Simulation summary

Formula & Space group & Method & Result & experiment \\
\hline
Ag2PRbS4 & I-42m & GGA-PBEsol & C13 34.26 GPa; C33 43.08 GPa; C44 12.63 GPa; Poisson's ratio (Hill) 0.357; polycrystalline longitudinal sound velocity 3.890 km/s; S-wave velocity of the polycrystalline material 1.832 km/s & - \\
EuGe2-type BaSi2 & - & GGA-PBEsol & C13 34.32 GPa; C33 79.61 GPa; C44 53.92 GPa; Poisson's ratio (Hill) 0.220; polycrystalline longitudinal sound velocity 5.032 km/s; S-wave velocity of the polycrystalline material 3.016 km/s & BaSi2 (Pnma): longitudinal speed of sound = 4.1 km/s (measured sound velocity) \\
AlMoPd6 & P4/mmm & GGA-PBEsol & C13 165.7 GPa; C33 299.1 GPa; C44 112.5 GPa; largest atomic spin magnetic moment 0.473 μB; Poisson's ratio (Hill) 0.310; polycrystalline longitudinal sound velocity 5.521 km/s & - \\
MgSe3Zn2 & P3m1 & LDA & C13 41.24 GPa; C33 113.4 GPa; C44 18.51 GPa; Poisson's ratio (Hill) 0.337; polycrystalline longitudinal sound velocity 4.474 km/s; S-wave velocity of the polycrystalline material 2.219 km/s & - \\
ScTaP2 & P4/mmm & HSE & C13 55.66 GPa; C33 349.0 GPa; C44 58.92 GPa; Poisson's ratio (Hill) 0.266; polycrystalline longitudinal sound velocity 6.087 km/s; S-wave velocity of the polycrystalline material 3.436 km/s & - \\
AgHf2Ir & P4/mmm & HSE & C13 117.8 GPa; C33 279.3 GPa; C44 79.39 GPa; Poisson's ratio (Hill) 0.318; polycrystalline longitudinal sound velocity 4.254 km/s; S-wave velocity of the polycrystalline material 2.197 km/s & - \\
Ac2Br2SSe & P-4m2 & GGA-PBEsol & C13 26.68 GPa; C33 84.86 GPa; C44 9.99 GPa; Poisson's ratio (Hill) 0.353; polycrystalline longitudinal sound velocity 3.314 km/s; S-wave velocity of the polycrystalline material 1.580 km/s & - \\
PdTa & P4/mmm & HSE & C13 151.6 GPa; C33 363.4 GPa; C44 120.5 GPa; Poisson's ratio (Hill) 0.347; polycrystalline longitudinal sound velocity 4.655 km/s; S-wave velocity of the polycrystalline material 2.252 km/s & - \\
AuPd2V & P4/mmm & HSE & C13 143.8 GPa; C33 221.0 GPa; C44 63.54 GPa; Poisson's ratio (Hill) 0.382; polycrystalline longitudinal sound velocity 4.324 km/s; S-wave velocity of the polycrystalline material 1.887 km/s & - \\
Ga3MnNi4 & R-3m & GGA-PBEsol & C13 108.3 GPa; C33 308.0 GPa; C44 46.09 GPa; largest atomic spin magnetic moment 3.333 μB; Poisson's ratio (Hill) 0.374; polycrystalline longitudinal sound velocity 5.233 km/s & - \\
Li2RbSb2Sc & P-3m1 & GGA-PBEsol & C13 11.83 GPa; C33 41.15 GPa; C44 14.99 GPa; Poisson's ratio (Hill) 0.221; polycrystalline longitudinal sound velocity 3.701 km/s; S-wave velocity of the polycrystalline material 2.215 km/s & - \\
AlCGaLaMn2 & P4mm & GGA-PBEsol & C13 77.89 GPa; C33 190.4 GPa; C44 113.5 GPa; largest atomic spin magnetic moment 0.869 μB; Poisson's ratio (Hill) 0.208; polycrystalline longitudinal sound velocity 6.429 km/s & - \\